Calculated properties

compound & symmetry & case & functional & result & observed \\
\hline
magnesium germanium nitride (MgGeN2) & #166 & - & DFT-PBE & hole eff. mass (directional harmonic avg.) 0.689 mₑ & - \\
ordered Ge0.25Si0.75 & #156 & (0001)-plane biaxial strain: -3%, cell clamped out of plane & DFT-PBEsol & strain energy per atom 27.98 meV per atom; ⟨σ∥⟩ (tension positive) -7.706 GPa & - \\
boron nitride (BN) & #216 & biaxial ε∥ = +1%, (111) plane & SevenNet-0 (machine-learned potential) & atomic volume 6.0 Å3/atom & unstrained BN (F-43m): volume = 5.91 Å³/atom (diffraction) \\
sodium oxide (Na2O) & #225 & at 5 GPa & mBJ & conduction-band effective mass 0.55 mₑ & - \\